Computed values

Calculations on Fe3Ni8 [C2/m] with r²SCAN yield a crystal elongation from the Wulff construction of 1.005, a degree of flatness of the equilibrium particle shape of 1.01, a weighted surface energy of the Wulff shape of 2.32 J/m² and an E_form (5 nm NP) of 0.109 eV/atom.

Calculations on CaHf4N5 [R-3m] with r²SCAN yield a bulk modulus B of 235 GPa.

Calculations on DyO6SbSn [P312] with HSE06 (remark: 4f levels left out) yield a calculated bandgap of 4.88 eV.

With r2SCAN+rVV10, we obtain for the As2CuK5(10-11) surface [P63/mmc] a specific surface energy of 0.37 J/m².

With r²SCAN, we obtain for Co4Ga3V [I4/mmm] a modulus of elasticity in shear of 90 GPa and a tensile modulus of 234 GPa.

Calculations on RuP [Pnma] with r²SCAN yield a maximum magnetic moment on an individual atom of 0.26 μB, a μ_0M of 0.00 T, an abs((N_↑ − N_↓)/(N_↑ + N_↓)) at E_F of 0.00 % and a magnetic energy difference ΔE = E_other − E_FM (lowest-energy other order) of -8 meV per magnetic atom.

Calculations on LiScTe2 [P-3m1] with r²SCAN yield a modulus of elasticity in shear of 25 GPa and a tensile modulus of 62 GPa.

Calculations on CsCl-type BiTh with r²SCAN yield a D_calc of 11.85 g cm⁻³, an energy above the lowest-energy combination of other phases of 87 meV per atom, a cohesive energy of 4.77 eV/atom and a density of states at the Fermi level of 0.52 per eV per atom.

Calculations on the Se5V(011) surface [P-1] with r2SCAN+rVV10 yield a specific surface energy of 0.17 J/m².

With HSE06, we obtain for La2O7SrW [P21/c] a heat of formation of -3.08 eV/atom.

Calculations on a nickel-for-germanium substitution in AsBeGeP [Cc] with the study of a defect (r2SCAN, against HSE06's band edges) yield a defect formation energy E_f (E_F at midgap, most favorable chemical potentials) of 1.64 eV.

With an estimate of Ce³⁺'s light (r2SCAN+U ΔSCF and a learned potential's force constants), we obtain for B2S4Sr [R-3] an estimated Ce³⁺ Stokes shift of 0.24 eV and an estimated FWHM of each of the two Ce³⁺ emission bands at 300 K of 192 meV.

Calculations on ordered Cd0.8Zn0.2O [R3m] with HSE06 yield a calculated minimum direct band gap of 1.10 eV, a calculated E_gap with SO coupling of 1.09 eV, a D_calc of 6.41 g cm⁻³ and an energy above the lowest-energy combination of other phases of 60 meV per atom. In the lab, Cd0.8Zn0.2O (alloy, Fm-3m) shows an optical gap of 2.52 eV (film, Optical gap).

Calculations on a neutral nitrogen vacancy in Ca2GaN4P [Pmn21] (N-rich limit) with r²SCAN yield a formation energy of 2.43 eV.

Calculations on the NiSi24Ta11(110) surface [C2] (NM calculation) with r²SCAN yield a specific surface energy of 1.97 J/m².

With r2SCAN, against HSE06's band edges, we obtain for an interstitial cobalt atom in ordered MgSe0.5S0.5 [P-4m2] an E_C − E_D of 0.52 eV and a deepest defect energy level (above the VBM or below the CBM, whichever is closer) of 0.63 eV.

Calculations on a chlorine-for-oxygen substitution in cadmium pyrotantalate [Fd-3m] with a hydrogen-like model (on r2SCAN's band mass) (remark: a hydrogen-like estimate) yield a HSE06 donor charge transition level below the conduction band minimum of 0.00 eV and a HSE06 trap depth of the deepest defect level, relative to the nearest band edge of 0.00 eV.

Calculations on the Heusler Cu2InTi(210) surface [Fm-3m] with r²SCAN yield a work function of 4.24 eV.

With r²SCAN, we obtain for the (012) surface of Ti3Mo3B4 [Amm2] a specific surface energy of 3.42 J/m².

With r²SCAN, we obtain for Al2Cu2STe3 [C2] a D_calc of 4.99 g cm⁻³, an energy above the lowest-energy combination of other phases of 35 meV per atom and a cohesive energy of 3.62 eV/atom.

Calculations on Au2BaPd3 [Cmmm] (slab: large) with r²SCAN (remark: −0.47 eV and −0.61 eV on other faces) yield a hydrogen adsorption energy calculated with the r²SCAN functional of -0.82 eV.

With r²SCAN, we obtain for GeScV [I4/mmm] a magnetic moment per atom of 0.00 μB/atom.

Calculations on La2O9Ti3 [C2/m] with r2SCAN+rVV10 yield an average volume per atom of 12.4 Å³ per atom.

Calculations on Ba3SrTi4O12 [I4mm] with G0W0@r2SCAN yield a calculated G₀W₀ gap of 3.55 eV.

Calculations on Sr2Pd3In [R-3m] with r2SCAN+rVV10 yield a heat of formation of -0.67 eV/atom.

With r2SCAN+rVV10, we obtain for the Ba4I3In(010) surface [P2/c] a work function of 2.03 eV.

Calculations on cadmium pyroantimonate [Fd-3m] with HSE06 yield a calculated minimum direct band gap of 2.44 eV.

Calculations on Al16Hf6Ni7 [Fm-3m] with r²SCAN yield a magnetic moment per atom of 0.00 μB/atom.

Calculations on Ag2Cd3Cl8 [R-3m] with HSE06 yield a calculated minimum direct band gap of 3.73 eV.

With r2SCAN+rVV10, we obtain for an interstitial iron atom in ordered Cd0.875Zn0.125Te [F-43m] (remark: with one Cd atom pushed out of its site, may include the filling of a band, with the framework broken) an E_b of one added Fe atom of -2.80 eV.

Calculations on Al3Gd [Pm-3m] with r²SCAN yield a bulk modulus B of 80 GPa.

With r2SCANh, we obtain for defect chalcopyrite CdGa2Te4 [I-4] a heat of formation of -0.51 eV/atom.